{"compound": "AuInO2", "space_group": "R-3m", "method": "r²SCANh", "heat of formation [eV per atom]": -1.2}
{"compound": "AgAl3As2S2", "space_group": "Pmc21", "method": "DFT (r2SCAN)", "heat of formation [eV per atom]": -0.7}
{"compound": "Ac2SiCl2", "space_group": "P-3m1", "method": "r²SCAN+rVV10", "heat of formation [eV per atom]": -1.9}
{"compound": "LiCu3ZnSi2S7", "space_group": "Cc", "method": "hybrid DFT (HSE06)", "heat of formation [eV per atom]": -0.8}
{"compound": "CsPt2Zn3", "space_group": "Cmcm", "method": "DFT (r2SCAN)", "heat of formation [eV per atom]": -0.4}
{"compound": "ZrInBi", "space_group": "P4/nmm", "method": "r²SCAN+rVV10", "heat of formation [eV per atom]": -0.3}
{"compound": "Ba2SrMgSi2O8", "space_group": "P-3m1", "method": "DFT (r2SCAN)", "heat of formation [eV per atom]": -3.2}
{"compound": "NaSnP", "space_group": "P63mc", "method": "r²SCAN+rVV10", "heat of formation [eV per atom]": -0.4}
{"compound": "Ca2Si3O8", "space_group": "P-1", "method": "hybrid DFT (HSE06)", "heat of formation [eV per atom]": -3.1}
{"compound": "ScHfZrFe5Co", "space_group": "P-3m1", "method": "DFT (r2SCAN)", "heat of formation [eV per atom]": -0.2}
{"compound": "LaC4", "space_group": "C2/m", "method": "r²SCAN+rVV10", "heat of formation [eV per atom]": -0.2}
{"compound": "GeO(SeO4)", "space_group": "C2/c", "method": "DFT (r2SCAN)", "heat of formation [eV per atom]": -1.0}
{"compound": "KYSiS4", "space_group": "P21", "method": "DFT (r2SCAN)", "heat of formation [eV per atom]": -1.6}
{"compound": "AgTaS2", "space_group": "P63mc", "method": "r²SCAN+rVV10", "heat of formation [eV per atom]": -0.9}
{"compound": "TiMoN2", "space_group": "Imm2", "method": "DFT (r2SCAN)", "heat of formation [eV per atom]": -1.3}
{"compound": "Pd30Zn4As", "space_group": "Amm2", "method": "DFT (r2SCAN)", "heat of formation [eV per atom]": -0.2}
{"compound": "C15 ZrCo2", "method": "DFT (r2SCAN)", "heat of formation [eV per atom]": -0.2, "experimental value": "formation enthalpy -107 kJ/mol (298 K, direct synthesis calorimetry)"}
{"compound": "K6Cu3MnTa2Se4S8", "space_group": "Fddd", "method": "DFT (r2SCAN)", "heat of formation [eV per atom]": -1.1}
{"compound": "Co2NiPt3", "space_group": "C2/m", "method": "DFT (r2SCAN)", "heat of formation [eV per atom]": -0.1}
{"compound": "RhV4S8", "space_group": "P-1", "method": "DFT (r2SCAN)", "heat of formation [eV per atom]": -1.1}
{"compound": "Sb2Se3", "space_group": "Pnma", "method": "HSE06+D3", "heat of formation [eV per atom]": -0.3, "experimental value": "formation enthalpy -128.7 kJ/mol, or -0.26678 eV/atom (298.15 K)"}
{"compound": "Li7BiSe2", "space_group": "Immm", "method": "DFT (r2SCAN)", "heat of formation [eV per atom]": -1.0}
{"compound": "Hg5Cd12GeSe6S12", "space_group": "Cm", "system": "no spin", "method": "r²SCAN+rVV10", "heat of formation [eV per atom]": -0.6}
{"compound": "K9Hg5TlTe5", "space_group": "I-4", "method": "r²SCAN+rVV10", "heat of formation [eV per atom]": -0.8}